1. tetragonal PdNi11Hf2Ca2 (#139): SevenNet-0 (machine-learned potential) E_form -0.2 eV/atom
2. tetragonal MoSrNO2 (#123): DFT-PBEsol E_form -2.0 eV/atom
3. tetragonal Ag4Mg2Ba (#139): DFT-PBEsol E_form -0.2 eV/atom
4. tetragonal MgGeS2 (#123): LAK E_form -0.8 eV/atom
5. TaIr (Pm-3m): DFT-PBEsol E_form -0.3 eV/atom
6. cubic CuTi3 (#221): DFT-r2SCAN E_form 0.0 eV/atom
7. tetragonal SnAlNb4 (#97): DFT-r2SCAN E_form -0.1 eV/atom
8. V3FeN (Cmcm): DFT-HSE06 E_form -0.4 eV/atom
9. monoclinic Au2BiLuBa2Te6 (#12): DFT (LDA) (remark: doubtful: it includes the strain energy of another functional's geometry) E_form -0.9 eV/atom
10. NiPtAg12 (P-1): r2SCAN+rVV10 (remark: doubtful: it includes the strain energy of another functional's geometry) E_form 0.1 eV/atom
11. trigonal TaCs2I6 (#164): DFT (LDA) E_form -1.5 eV/atom
12. monoclinic ordered Ag4Al1.5Ga1.5 (#6), Pm ordering, 58% unlike pairs: DFT-r2SCAN E_form 0.0 eV/atom
13. trigonal HfTa2Sr3O9 (#164): revTPSS E_form -3.0 eV/atom
14. L12 triiron aluminide: DFT-HSE06 (remark: doubtful: it includes the strain energy of another functional's geometry) E_form -0.1 eV/atom [lab value: Fe3Al (Fm-3m): formation enthalpy = -0.202 eV/atom (assessed experimental data)]
15. In4As3Sb (P-4m2): DFT-r2SCAN E_form -0.3 eV/atom
16. rhombohedral Sn2GeTe6 (#148): rev-vdW-DF2 E_form -0.1 eV/atom